Computed values

r2SCAN predicts that tetragonal CaYbAs in #139 has an E<sub>form</sub> of -1.1 eV atom⁻¹.
r2SCAN gives hexagonal Zr<sub>6</sub>RuSn<sub>2</sub> in #189 an E<sub>form</sub> of -0.5 eV atom⁻¹.
PBE predicts that tetragonal SiO<sub>2</sub> in #122 has an E<sub>form</sub> of -2.8 eV atom⁻¹. In experiments on SiO2 (alpha quartz, P3121), the formation enthalpy is -910.7 kJ/mol (single crystal, 298.15 K).
HSE06 predicts that Li2LuYO4 in P21/m has an E<sub>form</sub> of -3.0 eV atom⁻¹.
PBE gives Cs2BrCl in Cmmm an E<sub>form</sub> of -1.8 eV atom⁻¹.
r²SCAN+rVV10 predicts that hexagonal Cs<sub>2</sub>Te in #194 has an E<sub>form</sub> of -1.3 eV atom⁻¹. In experiments on Cs2Te (Pnma), the formation enthalpy is -1.2486 eV/atom (solution calorimetry).
r²SCAN+U predicts that Sr2CrSbO6 in Fm-3m has an E<sub>form</sub> of -2.6 eV atom⁻¹.
r2SCAN gives W3As2O12 in P31m an E<sub>form</sub> of -2.0 eV atom⁻¹.
r2SCAN gives CuSnF6 in P-1 an E<sub>form</sub> of -2.4 eV atom⁻¹.
r²SCAN+D4 predicts that PHCl2 in P-1 has an E<sub>form</sub> of -0.6 eV atom⁻¹.
PBE predicts that orthorhombic HfRuGe in #46 has an E<sub>form</sub> of -0.7 eV atom⁻¹.
r²SCAN+U+rVV10 gives monoclinic CoRuI<sub>5</sub> in #12 an E<sub>form</sub> of -0.2 eV atom⁻¹.
r2SCAN predicts that rhombohedral TaNbCo<sub>4</sub>In<sub>2</sub> in #166 has an E<sub>form</sub> of -0.1 eV atom⁻¹.
PBE predicts that AgAuCl4 in C2/c has an E<sub>form</sub> of -0.4 eV atom⁻¹.
r²SCANh predicts that tetragonal Li<sub>3</sub>VO<sub>4</sub> in #121 has an E<sub>form</sub> of -2.5 eV atom⁻¹.
r2SCAN gives trigonal CsRbKP in #164 an E<sub>form</sub> of -0.3 eV atom⁻¹.
r2SCAN predicts that MnInZrF9 in P3m1 has an E<sub>form</sub> of -3.3 eV atom⁻¹.
r2SCAN gives trigonal SrMg<sub>2</sub>FeH<sub>8</sub> in #164 (spin-restricted) an E<sub>form</sub> of -0.4 eV atom⁻¹.
r²SCAN+D4 gives tetragonal ZrSiO<sub>4</sub> in #141 an E<sub>form</sub> of -3.5 eV atom⁻¹. As measured, it has a formation enthalpy of -2031.5 kJ/mol (zircon, 298 K).
r2SCAN predicts that orthorhombic NbMoIr<sub>2</sub> in #25 has an E<sub>form</sub> of -0.4 eV atom⁻¹.
r2SCAN gives tetragonal BaNb<sub>5</sub>O<sub>8</sub> in #83 an E<sub>form</sub> of -2.7 eV atom⁻¹.
r²SCAN+D4 predicts that SbTeI in C2/m has an E<sub>form</sub> of -0.3 eV atom⁻¹. As measured, it has a formation enthalpy of -55.9 kJ/mol, or -0.193 eV per atom (at 298 K, by electromotive force measurements).
PBE gives CaGaN in P4/nmm an E<sub>form</sub> of -0.7 eV atom⁻¹.
r2SCAN gives tetragonal Sc<sub>4</sub>AlAs in #107 an E<sub>form</sub> of -0.7 eV atom⁻¹.